Computed values

| compound | symmetry | case | functional | result | measured |
|---|---|---|---|---|---|
| Li2FeBr4 (lithium iron bromide) | Cmmm | - | HSE06 | calculated direct band gap 3.92 eV | - |
| Ca5SbP2 | I4/mcm | - | HSE06 | calculated direct band gap 0.99 eV; calculated SOC-corrected band gap 0.79 eV | - |
| YCu3S3 (yttrium copper sulfide) | R-3 | - | GW (G0W0 from r2SCAN) | calculated direct band gap 2.51 eV; calculated SOC-corrected band gap 2.31 eV; calculated direct band gap with SOC 2.50 eV | YCu3S3 (trigonal, P-3): band gap 1.78 eV (conductivity) |
| Ag2CdGeS4 | Pmn21 | - | GW (G0W0 from r2SCAN) | calculated direct band gap 2.03 eV; calculated SOC-corrected band gap 2.02 eV; calculated direct band gap with SOC 2.02 eV | Ag2CdGeS4 (Pna21): optical gap 2.32 eV (at an unstated temperature, by diffuse reflectance spectroscopy); Ag2CdGeS4 (orthorhombic, Pna2_1, Pna21): band gap 2.32 eV |
| T′-type La326 | - | - | HSE06 | calculated direct band gap 2.74 eV | - |
| MgNi2O4 (magnesium nickel oxide) | C2/m | - | HSE06 | calculated direct band gap 1.58 eV | - |
| Cd2OS | I-42d | - | GW (G0W0 from r2SCAN) | calculated direct band gap 1.48 eV | - |
| Ce2H2BrCl3 | P3m1 | - | HSE06 | calculated direct band gap 4.12 eV | - |
| cerium bromide (CeBr3) | Cmcm | - | HSE06 | calculated direct band gap 3.95 eV | - |
| Ag3GeF7 | Cm | - | GW (G0W0 from r2SCAN) | calculated direct band gap 4.16 eV; calculated SOC-corrected band gap 3.79 eV; calculated direct band gap with SOC 4.08 eV | - |
| P3Te2O12 | R-3 | - | HSE06 | calculated direct band gap 1.32 eV; calculated SOC-corrected band gap 1.32 eV | - |
| monoclinic copper germanium sulfide | - | - | GW (G0W0 from r2SCAN) | calculated direct band gap 1.02 eV; calculated SOC-corrected band gap 1.02 eV; calculated direct band gap with SOC 1.02 eV | band gap 1.59 eV (exciton photoluminescence) |
| jeppeite (potassium hexatitanate) | - | on the r2SCAN structure | G0W0 from HSE06 | calculated direct band gap 5.07 eV | band gap 3.5 eV (powder) |
| tetragonal BaTiO3 | P4mm | on the r2SCAN structure | G0W0 from r2SCAN, plus r2SCAN's shift by spin-orbit coupling | calculated direct band gap 3.81 eV | smallest direct gap 3.13 eV (tetragonal, single crystal, 298 K, from k^2 extrapolation, optical absorption edge) |
| Rb2ScNpS4 (rubidium scandium neptunium sulfide) | P2/m | - | HSE06 | calculated direct band gap 1.26 eV | - |
| Ba4Mn2S4I5 | C2 | - | r2SCAN+rVV10 | calculated direct band gap 0.49 eV; calculated SOC-corrected band gap 0.36 eV | - |
| CuThI (copper thorium iodide) | P-3m1 | - | r2SCAN+rVV10 | calculated direct band gap 0.31 eV; calculated SOC-corrected band gap 0.11 eV | - |
| AlVTe2O8 | P21/c | on the r2SCAN+rVV10 structure | G0W0 from r2SCAN, plus r2SCAN's shift by spin-orbit coupling | calculated direct band gap 4.48 eV | band gap 2.9 eV (UV-vis diffuse reflectance) |
| ZnMn3O10 (zinc manganese oxide) | P1 | - | HSE06 | calculated direct band gap 3.42 eV | - |
| double perovskite La2CoFeO6 | P21/c | - | HSE06 | calculated direct band gap 3.44 eV | - |
| Rb6Cl5 (rubidium chloride) | C2/m | - | HSE06 | calculated direct band gap 0.95 eV | - |
| C13H5Cl4N2S | P-1 | - | HSE06 | calculated direct band gap 1.58 eV | - |
| pyrite-type RuS2 | Pa-3 | - | GW (G0W0 from r2SCAN) | calculated direct band gap 1.45 eV; calculated SOC-corrected band gap 1.20 eV; calculated direct band gap with SOC 1.41 eV | smallest direct gap 1.85 eV, band gap 1.3 eV |
| KMnH2Cl8 | P-1 | - | r2SCAN+U+rVV10 | calculated direct band gap 0.45 eV | - |